Task: estimate the vdW-DF-cx result for PtTe (#166).
Answer: formation energy -0.31 eV per atom

Task: estimate the LDA result for PbB4O7 (Pmn21).
Answer: formation energy -2.60 eV per atom
Experimentally, it has a formation enthalpy of -2858 kJ/mol (298 K).

Task: estimate the PBE result for defect chalcopyrite zinc thiogallate (#82).
Answer: formation energy -0.73 eV per atom

Task: estimate the PBEsol result for tetragonal WSi2 (I4/mmm).
Answer: formation energy -0.45 eV per atom
Experimentally, it has a formation enthalpy of -22.168 kcal/mol (298 K).

Task: estimate the r²SCAN+D4 result for barium zinc tungstate (Ba$_{2}$ZnWO$_{6}$) (#225).
Answer: formation energy -2.75 eV per atom

Task: estimate the BLYP result for Re$_{2}$C (#194).
Answer: formation energy 0.05 eV per atom

Task: estimate the rev-vdW-DF2 result for orthorhombic barium bromide.
Answer: formation energy -2.32 eV per atom
In experiments on it, the formation enthalpy is -755 kJ/mol, or -2.61 eV/atom (298 K).

Q: What does PBE give for CdO (Fm-3m)?
A: The formation energy is -1.01 eV per atom.
As measured, it has a formation enthalpy of -1.33 eV/atom (monteponite, 298 K).

Q: What does LAK give for ZrAu2 (I4/mmm)?
A: The formation energy is -0.54 eV per atom.

Q: What does RPBE give for silver chromate (Ag$_{2}$CrO$_{4}$) (#62) (remark: it relaxed far from the starting structure)?
A: The formation energy is -1.03 eV per atom.
Experiment gives it a formation enthalpy of -712 kJ/mol, or -1.05 eV/atom (298 K).

Q: What does BEEF-vdW, with its ensemble's spread give for orthorhombic lead chloride?
A: The formation energy is -1.33 eV per atom.
As measured, it has a formation enthalpy of -359.4 kJ/mol (C23, 298.15 K).

Q: What does r²SCAN+D4 give for magnesium antimonide (Mg$_{3}$Sb$_{2}$) (#164)?
A: The formation energy is -0.51 eV per atom.
Measurements on it find a formation enthalpy of -300.1 kJ/mol.

Task: estimate the HSE06 result for CsYHgSe$_{3}$ (#63).
Answer: formation energy -1.42 eV per atom

Task: estimate the r2SCAN result for strontium gallate (SrGa$_{2}$O$_{4}$) (#14).
Answer: formation energy -2.46 eV per atom

Q: What does MS2 give for NdGaO3 (Pnma)?
A: The formation energy is -2.73 eV per atom.

Task: estimate the optB88-vdW result for Mg10Si3O14(OH)4 (Pnn2).
Answer: formation energy -2.72 eV per atom
Measurements on Mg10Si3O14(OH)4 (superhydrous B, Pnnm) find a formation enthalpy of -9328 kJ/mol (298 K, drop-solution calorimetry).

Task: estimate the vdW-DF-cx result for ferberite (FeWO4) (P2/c).
Answer: formation energy -1.86 eV per atom
As measured, it has a formation enthalpy of -1155 kJ/mol (298 K).

Task: estimate the r2SCAN result for LuCoC2 (Amm2).
Answer: formation energy -0.36 eV per atom

Q: What does vdW-DF2 give for lithium metasilicate (Li$_{2}$SiO$_{3}$) (#36)?
A: The formation energy is -2.79 eV per atom.
Experimentally, it has a formation enthalpy of -1648.1 kJ/mol, or -2.8469 eV/atom (298 K).

Q: What does r²SCAN+D3 give for lutetium nickel borocarbide (LuNi$_{2}$B$_{2}$C) (#139)?
A: The formation energy is -0.56 eV per atom.

Task: estimate the PBE+U result for O'3-sodium nickel oxide.
Answer: formation energy -1.25 eV per atom

Task: estimate the HSE06+D3 result for mercurous fluoride (HgF) (#139).
Answer: formation energy -1.24 eV per atom
As measured, it has a formation enthalpy of -492 kJ/mol for Hg2F2 (tetragonal, 298 K).

Task: estimate the r²SCAN, corrected for spin-orbit coupling result for TaNi$_{3}$ (#11).
Answer: formation energy -0.34 eV per atom

Q: What does rev-vdW-DF2 give for perovskite potassium cobalt fluoride?
A: The formation energy is -2.30 eV per atom.

Task: estimate the r²SCAN+D3 result for Rb5Li6B11O22 (C2).
Answer: formation energy -2.53 eV per atom

Q: What does vdW-DF2 give for cotunnite-type stannous chloride (#62)?
A: The formation energy is -1.31 eV per atom.
As measured, it has a formation enthalpy of -325.1 kJ/mol (298 K, tabulated standard enthalpy of formation).

Task: estimate the r²SCANh result for beta-gallium(II) sulfide.
Answer: formation energy -0.80 eV per atom
In experiments on GaS (P63/mmc), the formation enthalpy is -194.1 kJ/mol (298 K).

Q: What does HSE06+D3 give for Gd$_{5}$Si$_{3}$ (#193)?
A: The formation energy is -0.80 eV per atom.

Task: estimate the PBE0 result for tetragonal lanthanum dicarbide.
Answer: formation energy -0.22 eV per atom
Measurements on it find a formation enthalpy of -17 kcal/mol (298 K).

Task: estimate the LDA result for rock-salt RbI (Fm-3m).
Answer: formation energy -1.50 eV per atom
In the lab, it shows a formation enthalpy of -333.9 kJ/mol (B1, 298.15 K).

Q: What does r²SCAN+U give for BaV$_{6}$O$_{11}$ (#194)?
A: The formation energy is -2.64 eV per atom.

Task: estimate the PBE result for hexagonal Laves phase CaMg$_{2}$.
Answer: formation energy -0.12 eV per atom
As measured, CaMg2 (P63/mmc) has a formation enthalpy of -39.4 kJ/mol (by acid solution calorimetry).